First-principles data

Calculations on tetragonal KCd2GaSe4 in I-4, #82 with DFT-PBEsol (remark: doubtful) yield a low-frequency dielectric constant of 10.6.
With DFT-PBEsol, we obtain for rhombohedral LaCo2Si in R-3m, #166 a Debye temperature from elastic wave velocities of 291.3 K.
With PET-OMAD-S (machine-learned potential), we obtain for monoclinic TaW4Mo in Pm, #6 a Γ-point frequency of the computational cell's topmost phonon branch of 252.0 1/cm.
Calculations on monoclinic rhodium diphosphide (RhP2) in P21/c, #14 (in the AgP2 lattice) with DFT-r2SCAN yield a N(E) within ~0.4 eV of EF of 0.567 states/eV per atom.
Calculations on rhombohedral In7P2As2Sb3 in R3m, #160 with DFT-r2SCAN (remark: without LO-TO splitting) yield a highest phonon wavenumber at q = 0 (without LO–TO splitting) of 307 1/cm.
Calculations on orthorhombic Zn3STe2 in Imm2, #44 with evGW0@r2SCAN yield a computed Eg of 2.44 eV.
With PET-OMat-S (machine-learned potential), we obtain for BaLaNO in R3m a V/N of 20.3 Å^3/atom.
With DFT-PBEsol, we obtain for rhombohedral Y3Ag4InO8 in R-3m, #166 a conduction-band effective mass of 0.55 m0.
Calculations on monoclinic LaAuSe2 in C2/m, #12 (under biaxial strain of -1% in the (001) plane) with optB86b-vdW yield an elastic strain energy of 0.965 meV/atom and a ⟨σ∥⟩ (tension positive) of -0.501 GPa.
Calculations on Tl3In2Cl2Br3 in Cm (-2.4% biaxial strain in the (001) plane) with DFT (LDA) yield a computed Eg of 0.91 eV.
Calculations on monoclinic ZrNbPd2Ga2 in Pm, #6 with DFT-PBEsol yield a V/N of 15.9 Å^3/atom.
With BEEF-vdW, we obtain for tetragonal Mg3Au2Ag in P4/mmm, #123 an E_form of -0.46 eV/atom.
Calculations on MgAgVO4 in I-4 with PET-OMat-S (machine-learned potential) yield a minimum optical phonon frequency ω_min at the Γ point (imaginary modes negative) of 45.74 1/cm, a Tr(κL)/3 at 300 K of 1.282 W/(m K), a κL (⊥ c, 300 K) of 1.314 W/(m K), a lattice thermal conductivity κL along c at 300 K of 1.218 W/(m K) and an average κL at 300 K (isotopically pure) of 1.284 W/(m K).
Calculations on rhombohedral NaMgZnBO3Br2 in R3, #146 with DFT-HSE06 yield a computed minimum direct energy gap of 5.366 eV.
With DFT (LDA), we obtain for rhombohedral Ca2SbI in R-3m, #166 a V/N of 31.7 Å^3/atom.
With DFT-r2SCAN, we obtain for orthorhombic strontium stannate (SrSnO3) in Cmcm, #63 (-0.8% uniaxial strain parallel to [100]) a V/N of 13.2 Å^3/atom. Experimentally, unstrained SrSnO3 (Pnma) has a volume of 13.13 Å³/atom (diffraction).
Calculations on monoclinic Mg2Si2P3Bi in C2, #5 with DFT-r2SCAN (remark: doubtful) yield a low-frequency dielectric constant of 12.3.
Calculations on trigonal KInO2 in P-3m1, #164 with DD-r2SCANH yield a computed minimum direct energy gap of 4.977 eV.
With DFT-r2SCAN, we obtain for Ag3SbSe3 in R3c a mh* (harmonic average over directions) of 0.394 m0.
Calculations on InGa2Al2As5 in I-4m2 with DFT-PBEsol yield a K0 of 67 GPa.
With DFT-r2SCAN, we obtain for rhombohedral Pb4CdSTe4 in R-3m, #166 (under biaxial strain of -1.6% in the (0001) plane) a minimum optical phonon frequency ω_min at the Γ point (imaginary modes negative) of 30.26 1/cm.
Calculations on tetragonal FeAgO4 in I-4, #82 (in the RuAgO4 lattice) with DFT-r2SCAN (remark: doubtful: it relaxed to a cell whose proportions differ from the given one's by over 8%; without LO-TO splitting) yield a highest phonon wavenumber at q = 0 (without LO–TO splitting) of 811 1/cm.
With DFT (LDA), we obtain for cubic Co2FeAl in Fm-3m, #225 (biaxially strained by -3% in the (001) plane, cell otherwise fixed) a N(E) within ~0.2 eV of EF of 0.637 states/eV per atom, a mean Fermi velocity ⟨vF⟩ of 3.125 10⁵ m/s, a spin polarization P close to the Fermi level of -32.03 %, a highest spin moment of any atom of 2.464 Bohr magnetons, an elastic strain energy of 32.63 meV/atom and a ⟨σ∥⟩ (tension positive) of -17.20 GPa. When CoFe0.5Al0.5 (Pm-3m) is measured, the ordered moment is 2.68 μB (film, 10 nm, for Fe, 300 K, XMCD sum rules).
With DFT-r2SCAN, we obtain for orthorhombic YTeO in Cmce, #64 a computed Eg of 0.00 eV.